formula, space group, system, functional, remark, result, observed
AsCuPbS4, "C2, #5", -, BEEF-vdW, doubtful: it includes the strain energy of another functional's geometry, energy relative to the I-4 order with 100% unlike pairs 19.05 meV/atom, -
AlCuRh2, "P2/m, #10", lattice fixed to that of Ni2CuAl, PBEsol, -, density of states within about 0.2 eV of the Fermi level 0.488 states/eV per atom, -
Co6BSn2, P-62m, -, PBEsol, -, volume 12 Å³ per atom, -
AsFeP, "P2/m, #10", -, PBEsol, -, formation energy -0.5 eV per atom, -
wurtzite zinc sulfide, "P63mc, #186", +1.5% (11-20) biaxial strain, PBEsol, -, computed band gap 2.0 eV, unstrained ZnS (P63mc): band gap 3.87 eV
CeSi, Pnma, -1.6% uniaxial strain along [010], PBEsol, -, lattice constant a 8.189 Å; lattice constant b 3.773 Å; lattice constant c 5.720 Å; density 6.321 g/cm³; mean distance to the nearest neighbour 2.709 Å; shortest distance from Ce to its first shell of neighbours 2.983 Å, "CeSi (Pnma): a = 8.301, b = 3.966, c = 5.965 Å (295 K, neutron powder diffraction, on the paper's own axes); unstrained CeSi (Pnma): density 5.694 g/cm³ (X-ray)"
Re3TaTi, "Fmm2, #42", -2.4% (001) biaxial strain, mBEEF, -, density of states within about 0.2 eV of the Fermi level 0.594 states/eV per atom, -
La2O6ScY, "P-6m2, #187", -, HSE06, -, electron effective mass 0.52 electron masses, -
GaLiPtTi, "P42/mmc, #131", -, PBEsol, -, density of states within about 0.4 eV of the Fermi level 0.517 states/eV per atom; energy relative to the F-43m order 194.3 meV/atom, -
Nb3VCr2Co2, Cmcm, -, PBEsol, -, density of states within about 0.4 eV of the Fermi level 0.959 states/eV per atom; shear modulus (Hill average) 59.23 GPa; Young's modulus (Hill average) 163.4 GPa; highest zone-centre vibration of the computed cell 312.7 cm⁻¹; energy relative to the I4mm order -14.74 meV/atom; Poisson's ratio (Hill average) 0.379, -
Cl3Si, "R-3, #148", P = 1.5 GPa, PET-OMat-S+D3(BJ) (machine-learned potential), -, volume 26 Å³ per atom, -
Sn4Se5S3, Pm, -, r2SCAN+D3(BJ), -, bulk modulus 32 GPa, -